DFT results

rhombohedral PbPTe$_{3}$ (space group R$\bar{3}$), 2D sheet, 2-layer; DFT-LDA; VBM depth below vacuum: 5.33 eV
monoclinic ZrHfSi$_{2}$ (zirconium hafnium silicide) (space group P2$_{1}$/m); PET-OMAD-S (machine-learned potential); average volume per atom: 17.0 Å^3/atom
rock-salt ZnO; HSE06@PBE; computed E$_{g}$^dir: 3.394 eV; vs measured: ZnO (P63mc): band gap = 3.2 eV (300 K)
monoclinic Ag$_{5}$PS$_{4}$ICl (space group Pm); r2SCAN meta-GGA; average volume per atom: 22.9 Å^3/atom
CuPt-ordered In$_{2}$AsSb(11$\bar{2}$0) slab, 8.9 Å thick film; PBEsol+D3(BJ); E$_{vac}$ − E$_{CBM}$: 4.05 eV
monoclinic Pt$_{2}$SSe$_{3}$ (space group Pm); rev-vdW-DF2; average volume per atom: 20.0 Å^3/atom
orthorhombic Mg$_{5}$ZnO$_{6}$ (magnesium zinc oxide) (space group Cmmm), point defect Au$_\text{Mg}$ (site 3 of 3), sublattice concentration 1/20; DFT (PBEsol); a-axis length: 4.226 Å; b-axis length: 12.66 Å; c-axis length: 4.309 Å; ⟨d$_{NN}$⟩ (dopant site, 6-fold coordination): 2.276 Å; change in cell volume per atom: 2.153 %
GeS (space group R3m), (11-20) surface, 11.3 Å film; HSEsol; VBM depth below vacuum: 5.12 eV; vs measured: GeS (orthorhombic (GeS-type, Pnma)): ionisation energy = 5.7 eV (photoemission)
orthorhombic Ga$_{3}$AlN$_{2}$As$_{2}$ (space group Cmm2), point defect Ga$_\text{Al}$ (q = 0), 32-site supercell, all Δμ = 0 relative to the elemental phases; DFT (PBEsol); ΔE$_{f}$: 0.95 eV
hexagonal CsNiCl$_{3}$ (cesium nickel chloride) (space group P6$_{3}$/mmc); optB88-vdW; magnetic moment per atom: 0.39 μB per atom
tetragonal intermetallic Zr$_{2}$OsCu(110) slab (space group P4/mmm), 4.6 Å thick film; DFT (PBE); nearest-neighbor distance averaged over all atoms: 2.655 Å; separation of the film's two opposite outermost atomic planes: 2.365 Å; minimum nearest-neighbour distance: 2.642 Å
rhombohedral Hf$_{3}$Ti$_{2}$CN$_{4}$ (space group R3m); DFT (PBEsol); D(E) averaged from about 0.4 eV below to about 0.4 eV above E$_{F}$: 0.325 states/eV per atom
trigonal SnGe$_{3}$ (tin germanide) (space group P3m1), point defect V$_\text{Ge}$ (q = 0) (next to 1 Ge and 3 Sn), supercell size: 36 atoms; DFT (PBE); D(E) averaged from about 0.4 eV below to about 0.4 eV above E$_{F}$: 0.218 states/eV per atom
monoclinic Ge$_{3}$CSi$_{6}$ (space group Cm); DFT (PBEsol); D(E) averaged from about 0.4 eV below to about 0.4 eV above E$_{F}$: 0.055 states/eV per atom
wurtzite MgTe(10$\bar{1}$0) slab (space group P6$_{3}$mc), 11.9 Å thick film; HSE06@PBE; E$_{vac}$ − E$_{CBM}$: 3.05 eV
cubic Hf$_{4}$CN$_{3}$ (space group Pm$\bar{3}$m); DFT (PBE); density: 13.31 g/cm^3; nearest-neighbor distance averaged over all atoms: 2.288 Å; a-axis length: 4.576 Å; average distance between N and its 6 nearest neighbours: 2.288 Å; average distance between C and its 6 nearest neighbours: 2.288 Å
KLaMoO₄ (space group P4/nmm, No. 129); r2SCAN meta-GGA; D(E) averaged from about 0.4 eV below to about 0.4 eV above E$_{F}$: 0.362 states/eV per atom; spin polarisation near the Fermi level: 72.99 %; highest spin magnetic moment among all atomic sites: 0.599 Bohr magnetons
ZrGa2-type TiAl$_{2}$(010) slab, 18.1 Å thick film; WC; work function Φ: 4.29 eV
LaPd5 (space group P6/mmm), neutral La vacancy, 36-atom cell, Pd-rich; DFT (PBE); ΔE$_{f}$: 2.22 eV
1T-SnSe2 (space group P-3m1), sheet, 1 layer; r2SCAN meta-GGA; E$_{vac}$ − E$_{CBM}$: 5.24 eV; vs measured: SnSe2 (P-3m1): electron affinity = 5.18 eV (n-type)
rhombohedral CoNiTi$_{2}$O$_{6}$ (cobalt nickel titanium oxide) (space group R3); PBEsol+U (remark: not the ground state; doubtful: it includes the strain energy of another functional's geometry); E$_{mix}$ (ref. CoTiO$_{3}$ and NiTiO$_{3}$, both R$\bar{3}$): -2.333 meV atom⁻¹
ScZrGa2 (space group Pmmm); DFT (PBEsol); a-axis length: 3.046 Å; b-axis length: 3.923 Å; c-axis length: 6.060 Å; density: 6.319 g/cm^3; nearest-neighbor distance averaged over all atoms: 2.905 Å; minimum nearest-neighbour distance: 2.901 Å
GaAl4As5 (space group Cm), Pb substituting for Al (site 4 of 4), 1 in 20; PBE+D3 (remark: doubtful); net spin magnetization integrated over the cell: 0.222 Bohr magnetons; highest spin magnetic moment among all atomic sites: 0.037 Bohr magnetons
CdI2-type PtSe$_{2}$, 2D sheet, 2-layer; PBE+D3(BJ); VBM depth below vacuum: 4.79 eV
hexagonal BaCoO$_{3}$, point defect Sr$_\text{Ba}$, doped with 16.7% strontium; DFT (PBEsol); D(E) averaged from about 0.4 eV below to about 0.4 eV above E$_{F}$: 0.444 states/eV per atom; spin polarisation near the Fermi level: -72.05 %; net spin magnetization integrated over the cell: 6.001 Bohr magnetons; highest spin magnetic moment among all atomic sites: 0.774 Bohr magnetons
tetragonal CdAs$_{2}$ (cadmium arsenide) (space group I4$_{1}$22), point defect In$_\text{Cd}$, sublattice concentration 1/8; SCAN (remark: doubtful: it includes the strain energy of another functional's geometry); ΔE$_{sub}$: 0.31 eV
monoclinic Si$_{5}$C$_{4}$Ge (space group Cm); r2SCAN meta-GGA; a-axis length: 5.573 Å; b-axis length: 16.44 Å; c-axis length: 3.159 Å
orthorhombic BiF$_{3}$ (bismuth fluoride) (space group Pnma), (100) surface plane, 9.8 Å thick film; DFT (PBE); E$_{vac}$ − E$_{CBM}$: 3.26 eV
hexagonal TaMoC$_{2}$ (tantalum molybdenum carbide) (space group P$\bar{6}$m2); PET-MAD-S 1.6 (machine-learned potential); bulk modulus B: 252 GPa
monoclinic W$_{2}$Mo$_{2}$SSe$_{7}$ (space group Cm), point defect I$_\text{Se}$ (site 7 of 7), sublattice concentration 1/14; PET-OMat-S+D3(BJ) (machine-learned potential); ΔE$_{sub}$: 0.97 eV
tetragonal HfO$_{2}$(100) slab, 3.6 Å thick film; r2SCAN meta-GGA; computed E$_{g}$^dir: 4.457 eV; vs measured: bulk HfO2 (phase not stated): smallest direct gap = 5.9 eV
rhombohedral GaBAs$_{2}$(11$\bar{2}$0) slab (space group R3m), 7.4 Å thick film; SCAN; VBM depth below vacuum: 5.24 eV